compound  space group  case  theory  remark  result  lab value
AuCuSn2  Imm2  under biaxial strain of +3% in the (100) plane, other dimensions fixed  PBE  -  density of electronic states g(E) within roughly 0.2 eV on either side of the Fermi level 0.369 states/eV per atom; ΔE vs. the undeformed cell 17.44 meV per atom; mean in-plane stress σ∥ (positive = tensile) 4.166 GPa  -
Ir3PdFe3  R3  -  PBEsol  doubtful  density of electronic states g(E) within roughly 0.2 eV on either side of the Fermi level 1.176 states/eV per atom  -
palmierite-type Ba3P2O8  -  -  LDA  -  formation energy -3.3 eV per atom  formation enthalpy -998 kcal/mol (298 K)
SnO (stannous oxide)  Pmn21  at 2 GPa  rVV10  -  maximum first-shell bond length around tin 2.197 Å; relative volume variation -7.980 %  -
InGaAlP3  P3m1  -1% isotropic strain within the (0001) plane  GFN1-xTB (tight binding)  -  ΔE vs. the undeformed cell 2.129 meV per atom; mean in-plane stress σ∥ (positive = tensile) -1.466 GPa  -
Tl5Te3  I4/mcm  +2% isotropic strain within the (100) plane  PBEsol  -  mean atomic volume 31 Å³/atom  unstrained Tl5Te3 (I4/mcm): volume 31.44 Å³/atom (diffraction)
Sr2TiMnO6  Fm-3m  -  TPSS  -  calculated VBM–CBM gap 1.1 eV  -
Sn2HfGeSi2N8  Pm  +0.8% isotropic strain within the (001) plane  LDA  -  ΔE vs. the undeformed cell 1.264 meV per atom; mean in-plane stress σ∥ (positive = tensile) 1.885 GPa  -
Sn (tin)  Imma  -1.5% isotropic strain within the (001) plane  PBE  -  density of electronic states g(E) within roughly 0.2 eV on either side of the Fermi level 0.476 states/eV per atom; Fermi velocity averaged over the Fermi surface 12.46 10⁵ m/s; mean in-plane stress σ∥ (positive = tensile) -1.722 GPa  -
AuIn5Se8  F-43m  -  PBEsol  -  formation energy -0.4 eV per atom  -
face-centered cubic elemental silver  -  -  PBEsol  -  length of lattice vector a 4.056 Å; crystallographic density Dx 10.73 g/cm3; mean nearest-neighbour (NN) spacing 2.868 Å  a = 4.085 Å, density 10.5 g/cm³ (cubic close-packed)
SrPb3  Pm-3m  +3% isotropic strain within the (111) plane  PBEsol  -  density of electronic states g(E) within roughly 0.2 eV on either side of the Fermi level 0.345 states/eV per atom; ΔE vs. the undeformed cell 12.17 meV per atom; mean in-plane stress σ∥ (positive = tensile) 2.029 GPa  -